Simulation summary

formula	space group	case	theory	remark	result	experiment
Ti2SeS(11-20) slab	P-6m2	6.6 Å thin film	PBEsol	-	density of states within about 0.2 eV of the Fermi level 0.766 states/eV per atom	-
BaCd2Sb2	P-3m1	-	PBE	-	lattice constant a 4.856 Å; lattice constant c 8.140 Å; density 6.051 g/cm³; mean distance to the nearest neighbour 3.047 Å; shortest distance between two atoms 2.926 Å	a = 4.77, c = 8.08 Å (single crystal, single-crystal X-ray diffraction)
Rb8SnGeS8	F-43m	-	PBEsol	-	energy of mixing from Rb4GeS4 and Rb4SnS4 in the P-43m structure 2.476 meV/atom	-
HfSiO4	P63mc	(10-10) surface, 5.1 Å film	MACE-MPA-0 (machine-learned potential)	-	surface energy 0.37 J/m2	-
diamond cubic Si	-	neutral oxygen interstitial defect (O_i), periodic cell with 32 atoms	HSE06@PBE	-	theoretical widest gap near the Fermi level 1.095 eV; theoretical gap between filled and empty levels 1.095 eV	undoped Si (adamantine, Fd-3m): band gap 1.12 eV (300 K)
Ga2AlAs2Sb	Pmn21	substitutional phosphorus impurity at the antimony site (PSb), 1 out of 4	PBEsol	-	substitution energy -0.57 eV	-
Mg2CdO3	Immm	-	PBE0@PBE	-	theoretical band gap 3.72 eV	-
Pd(001) slab	Fm-3m	9.8 Å thin film	PBE	-	mean distance to the nearest neighbour 2.774 Å; distance between the film's outermost nuclei 7.817 Å; shortest distance between two atoms 2.772 Å	-
TiNbB4	P-3m1	neutral boron monovacancy (VB), 54-atom host supercell, chemical potentials taken from the elemental phases	r2SCAN	-	formation energy 1.38 eV	-
LaY3Zr4O14	R-3m	-	SevenNet-0+D3(BJ) (machine-learned potential)	-	volume 13.6 Å³/atom	-
FePTe3	C2/m	nanosheet, 2 monolayers	optB88-vdW	doubtful: the average over energy may be far from the value at the Fermi level itself, and can even change the other way	density of states within about 0.2 eV of the Fermi level 0.545 states/eV per atom	-
RuCoAl2	R-3m	-	MACE-MPA-0 (machine-learned potential)	-	elastic constant C44 106.8 GPa; Poisson's ratio (Hill average) 0.253	-